Computed values

La-V compound LaV2 (P6/mmm, No. 191); HSE (remark: not the ground state; doubtful: it relaxed to a cell whose proportions differ from the given one's by over 8%); mean density of states in a window of roughly ±0.2 eV centred on EF 1.189 states/eV per atom; average Fermi velocity 3.459 10⁵ m/s
thiospinel CuRh2S4; GGA-PBEsol; ρ 5.748 g/cc; mean distance to the closest neighbouring atom 2.283 angstrom; lattice parameter along the a axis 9.722 angstrom; mean bond length between the Cu site and its 4 nearest neighbours 2.258 angstrom; vs measured: density 5.48 g/cm³ (cuprorhodisite), a = 9.72 Å (spinel)
MnP-type ZrTe; MS-PBEl; average volume per atom 24.4 Å^3/atom; vs measured: volume 24.20 Å³/atom (293 K, diffraction)
SO2 (Aea2, No. 41), +1.6% strain along the [100] axis, no transverse cell relaxation; B1WC; calculated E_gap 4.42 eV
L12 Ni3Si; r²SCAN; C44 150.1 GPa; Poisson's ratio (Voigt–Reuss–Hill average) 0.287; isotropic aggregate VP 7.009 km s⁻¹; transverse acoustic velocity vT in polycrystalline form 3.833 km s⁻¹; θD^el 583.0 K
AgSbTe (Pnma); SG4; mean density of states in a window of roughly ±0.4 eV centred on EF 0.162 states/eV per atom
scandium aluminum gallium oxide (Sc6AlGaO) (I-4m2, No. 119); HSE03+SOC; mean density of states in a window of roughly ±0.4 eV centred on EF 0.867 states/eV per atom
Ba3MnSb2O6 (P-3m1, No. 164), under an applied pressure of 9 GPa; DFT-LDA; magnetic moment 0.36 μB/atom
Sc2InSe (P63/mmc); PET-OMat-S (machine-learned potential); E_form -0.98 eV/atom
Mo2WIr3AlGe2 (Pm, No. 6); r2SCAN+rVV10 (remark: doubtful: it includes the strain energy of another functional's geometry); E_form -0.07 eV/atom
Zn-Cu compound ZnCu7 (Fm-3m, No. 225); GFN1-xTB (tight binding); average volume per atom 14.4 Å^3/atom
Gd-Sn compound GdSn3 (P4/mmm, No. 123), under uniaxial strain of -1.5% in the [110] direction; MS0; magnetic moment 0.00 μB/atom
sodium cobalt rhodium fluoride (NaCoRhF6) (P312, No. 149), cell parameters taken from AgCoRhF6; rSCAN; max. atomic spin moment ms 2.687 μB
uranium iron sulfide (UFeS3) (Cmcm, No. 63), under uniaxial strain of +1.6% in the [001] direction; HSE; max. atomic spin moment ms 1.982 μB
Pb3Ge2O7 (R-3c); HSE; calculated E_gap 3.36 eV
GeSb2Se2Te2 (R-3m, No. 166), under an applied pressure of 1 GPa; r²SCAN; average volume per atom 26.4 Å^3/atom
nickel titanium telluride (NiTi2Te4) (C2/m, No. 12); r2SCAN+rVV10; mean density of states in a window of roughly ±0.2 eV centred on EF 0.512 states/eV per atom
niobium tungsten cobalt germanide (Nb3WCo2Ge3) (Amm2, No. 38); r²SCAN (remark: doubtful); average volume per atom 14.8 Å^3/atom
Sr3Ga2As4 (C2/c), +1.6% biaxial strain in the (100) plane; GGA-PBEsol; average volume per atom 27.1 Å^3/atom
sodium niobium telluride (NaNbTe2) (P-6m2, No. 187); HISS+SOC (remark: without LO-TO splitting); highest Γ-point phonon frequency 278 cm^-1
barium silver sodium selenide (BaAgNaSe2) (Cmme, No. 67); DFT-LDA (remark: doubtful); directional harmonic mean hole mass ⟨1/mh*⟩⁻¹ 0.616 m₀
Y4AuAsSe2 (Imma, No. 74); BEEF-vdW (remark: doubtful: it includes the strain energy of another functional's geometry); E_form -1.42 eV/atom
TaMoSi3C5 (P3m1); SCAN+rVV10; E_form 0.00 eV/atom
Mo4SSe3Te4 (Cm), +1.2% shear strain between [010] and [100]; HSE06@PBE; calculated lowest direct bandgap 1.367 eV
NiCuAl2 (P4/mmm), +2% biaxial strain in the (001) plane, other dimensions held; r²SCAN; mean density of states in a window of roughly ±0.2 eV centred on EF 0.235 states/eV per atom; average Fermi velocity 9.299 10⁵ m/s; E(ε) − E(0) 9.751 meV/atom; ⟨σ∥⟩ (tension positive) 6.187 GPa
Mn6ZnGeN2 (P4/mmm, No. 123); GGA-PBEsol; mean density of states in a window of roughly ±0.2 eV centred on EF 0.700 states/eV per atom; near-EF spin polarization -24.51 %; max. atomic spin moment ms 1.506 μB; MAE (positive for easy axis) -0.041 meV/atom; K_MCA (> 0 for an easy axis) -0.642 MJ/m³; local orbital moment on the most magnetic species 0.019 μB
CO2 (P4_2/mnm, No. 136); HSE06+D3; lowest zone-center optical phonon frequency (negative if imaginary) 88.42 cm^-1
cerium iron germanide (CeFeGe2) (Cmcm, No. 63); r²SCAN (remark: doubtful: the average over energy may be far from the value at the Fermi level itself, and can even change the other way); mean density of states in a window of roughly ±0.2 eV centred on EF 1.222 states/eV per atom
B1 SnC; PET-MAD-S 1.6 (machine-learned potential); E_form 1.25 eV/atom
titanium cobalt palladium germanide (Ti2CoPd3Ge3) (Amm2, No. 38); optB88-vdW; magnetic moment 0.22 μB/atom
Ru-Co-Pt-Ti compound Ru2CoPt4Ti (P4/mmm, No. 123); HISS (remark: not the ground state); mean density of states in a window of roughly ±0.2 eV centred on EF 0.247 states/eV per atom; near-EF spin polarization -8.74 %; max. atomic spin moment ms 2.659 μB
ordered In0.5Ga0.5P0.5As0.5 (Cm, No. 8), under uniaxial strain of +3% in the [001] direction; MACE-MPA-0 (machine-learned potential); E(ε) − E(0) 5.372 meV/atom; uniaxial normal stress (compression negative) 2.281 GPa